Calculated properties

Crystal & Symmetry & expt. & Theory & Heat of formation [eV/atom] \\
\hline
Ba$_3$Sr$_2$Ti$_5$O$_{15}$ & #12 & - & DFT-r2SCAN & -3.42 \\
AlB2-type MnB$_2$ & - & formation enthalpy = -94.2 kJ/mol (298 K) & BEEF-vdW & -0.33 \\
hexagonal P$_4$O$_{10}$ & - & formation enthalpy = -713.2 kcal/mol, or -2.209 eV/atom (hexagonal (H form), 298 K) & MACE-MPA-0 (a learned potential that was trained on PBE), at its own relaxed structure and not DFT's & -1.89 \\
Cu$_2$ZnSnS$_4$ & #82 & formation enthalpy = -468 kJ/mol (at 298 K, by reaction calorimetry from simple sulphides) & optB86b-vdW & -0.49 \\
rock-salt EuS & #225 & formation enthalpy = -106.7 kcal/mol (298 K) & DFT (LDA) & -2.33 \\
calcite (CaCO$_3$) & - & formation enthalpy = -1206.9 kJ/mol, or -2.5017 eV/atom (298 K) & LAK & -2.46 \\
rock-salt VN & #225 & formation enthalpy = -217.1 kJ/mol (combustion calorimetry) & PET-OMat (a learned potential that was trained on PBE), at its own relaxed structure and not DFT's & -0.98 \\
B1 HfN & - & formation enthalpy = -369.3 kJ/mol (298 K) & HSE06+D3 & -1.94 \\